Computed values

According to HSE06 hybrid DFT, Mg2OsH4 [Cmcm] has a calculated band gap of 2.29 eV.
According to HSE06 hybrid DFT, Rb3Nd(BO3)2 [P-3m1] (remark: 4f levels left out) has a calculated band gap of 4.38 eV.
At the HSE06 hybrid DFT level, C14H40Si6 [P-1, no. 2] shows a calculated band gap of 6.06 eV.
At the r2SCAN+rVV10 level, Ca2La4As3N2 [I4/mmm] shows a calculated band gap of 0.00 eV.
According to HSE06 hybrid DFT, the magnesium manganese titanium oxide MgMn3TiO8 [Cm, no. 8] has a calculated band gap of 2.57 eV.
According to r2SCAN meta-GGA, HfFe3Si2 [C2/m] has a calculated band gap of 0.00 eV.
At the HSE06 hybrid DFT level, the strontium calcium tungsten oxide Sr2CaWO6 [Fm-3m, no. 225] shows a calculated band gap of 4.28 eV. Measurements on Sr2CaWO6 (double perovskite, P21/c) find a band gap of 3.51 eV (powder, optical gap quoted from earlier work).
According to HSE06 hybrid DFT, CuN4S4Cl2 [Pnma, no. 62] has a calculated band gap of 2.74 eV.
According to HSE06 hybrid DFT, the strontium gadolinium cobalt oxide SrGd2Co2O7 [P2_1, no. 4] (remark: In HSE06's run a moment on Co fell from 1.56 to 0.14 μB. In many like cases that we examined, a state that kept its moment lay lower in HSE06, so this gap may be a higher state's, and far off) has a calculated band gap of 1.94 eV.
According to r2SCAN meta-GGA, the potassium lanthanum cadmium oxide KLaCdO3 [P2_1/m, no. 11] has a calculated band gap of 2.83 eV.
According to r2SCAN meta-GGA, GdNiGe2 [Cmcm] has a calculated band gap of 0.00 eV.
According to r2SCAN meta-GGA, the zirconium iridium selenide Zr6IrSe2 [P-62m, no. 189] has a calculated band gap of 0.00 eV.
At the HSE06 hybrid DFT level, AgScTe2O8 [Cmmm, no. 65] shows a calculated band gap of 0.88 eV.
At the HSE06 hybrid DFT level, Eu3AsBr3 [Pm-3m, no. 221] shows a calculated band gap of 0.77 eV.
According to HSE06 hybrid DFT, perovskite lutetium chromite has a calculated band gap of 4.46 eV.
At the HSE06 hybrid DFT level, Ca3MnBr2Cl6 [C2/m] shows a calculated band gap of 5.32 eV.